Calculated properties

As measured, MgGeO3 (R-3) has a volume of 9.67 Å³/atom (diffraction). MgGeO<sub>3</sub> ilmenite was studied in rigid-ion Morse (force field), where its volume equals 9.9 Å³/atom. Within PBE+D3(BJ), ordered In<sub>0.25</sub>Ga<sub>0.75</sub>Te (P3m1) is found to have a ρ of 5.590 g/cm^3, a nearest-neighbor distance averaged over all atoms of 2.627 Å, an a of 4.133 Å, a lattice constant c of 33.50 Å and a Te-site bond length averaged over the 3 nearest neighbours of 2.726 Å.